Simulation summary

1. IrNiSi4 (P4/mmm): HISS N(E) within ~0.2 eV of EF 0.140 states/eV per atom
2. Ba2Li3Ge (R-3m), on the lattice of Ba2Mg3Ge: DFT-PBEsol (remark: without LO-TO splitting) highest optical phonon frequency at Γ 304 1/cm
3. Sr3AlO (Pm-3m): DFT-r2SCAN calculated density 3.680 g cm⁻³, mean NN distance 2.798 angstrom, lattice parameter a 5.168 angstrom, mean bond length between the Al site and its 12 nearest neighbours 3.654 angstrom
4. lutetium nickel borocarbide (I4/mmm), +1.5% uniaxial strain along [001], other dimensions held: DFT-r2SCAN mean NN distance 1.849 angstrom, d_min(Lu–first shell) 2.430 angstrom, largest Lu–ligand distance in the first coordination shell 2.430 angstrom
5. MoPt2 (Immm), -3% uniaxial strain along [010]: DFT-r2SCAN lattice parameter a 2.798 angstrom, unit-cell edge length b 3.837 angstrom, c-axis lattice parameter 8.388 angstrom, calculated density 17.93 g cm⁻³, mean NN distance 2.733 angstrom, d_min(Mo–first shell) 2.739 angstrom; vs observed: MoPt2 (Immm): a = 2.748, b = 3.915, c = 8.238 Å (diffraction, on the paper's own axes)
6. Ge4TeSe7 (P3m1): DFT (LDA) (remark: doubtful: the cell and its end members may not have kept one structure) formation energy referenced to the P-3m1 phases of GeTe2 and GeSe2 16.54 meV/atom
7. ZrTiSi2 (Pmn21): DFT-PBEsol (remark: without LO-TO splitting) highest optical phonon frequency at Γ 434 1/cm
8. AgAuS (P21/m), -2% biaxial strain in the (100) plane: SevenNet-l3i5+D3(BJ) (machine-learned potential) strain energy 4.070 meV/atom, mean biaxial stress (tension positive) -1.493 GPa
9. RbSc2F7 (Cmmm): MS0 formation energy per atom -3.87 eV/atom
10. MgTa2C (R-3m): DFT-PBEsol B0 147 GPa
11. AgMnO2 (C2/m), +2% biaxial strain in the (100) plane, other dimensions held: DFT-HSE06 (remark: not the ground state) total magnetic moment per atom 1.00 μB/atom
12. BaAlGaSe4 (Ama2): DFT-HSE06 calculated energy band gap 3.38 eV
13. 3R-YCuO2, -2% biaxial strain in the (11-20) plane: WC strain energy 10.25 meV/atom, mean biaxial stress (tension positive) -5.492 GPa
14. MgGeSbAsO8 (Cm): DFT-HSE06 formation energy per atom -1.53 eV/atom
15. RbCs2Bi (Fm-3m): DFT-PBEsol lowest ω_opt(Γ) (< 0 if imaginary) 31.43 1/cm
16. CrAu3 (Pm-3m): DFT-PBEsol N(E) within ~0.2 eV of EF 0.481 states/eV per atom, average Fermi velocity 4.772 10⁵ m/s, spin polarization around the Fermi energy 4.74 %, largest local spin magnetic moment μ_spin 3.699 Bohr magnetons
17. InGa3P2As2 (Cm): DFT-r2SCAN formation energy per atom -0.45 eV/atom
18. Pb3SnS2Se2 (Cmmm), at 2 GPa: optPBE-vdW mean atomic volume 27.4 Å³/atom
19. RbBeSb (P-6m2): DFT-r2SCAN CBM effective mass 0.48 m_e
20. RbAgSe (P63/mmc): PET-MAD-S 1.6 (machine-learned potential) B0 31 GPa
21. Cs4AuI2Cl (P2/m): r2SCAN+D3(BJ)-ATM+SOC mean atomic volume 50.5 Å³/atom
22. Ru3Cu2Ag (P3m1): r2SCAN+rVV10 formation energy per atom 0.28 eV/atom
23. Al2O3 (Pbcn): WC calculated energy band gap 5.61 eV; vs observed: Al2O3 (hR10, R-3c): band gap 8.7 eV (ceramic, >99% purity)
24. Rb2NaInI4 (P2/m): DFT-PBEsol CBM effective mass 0.49 m_e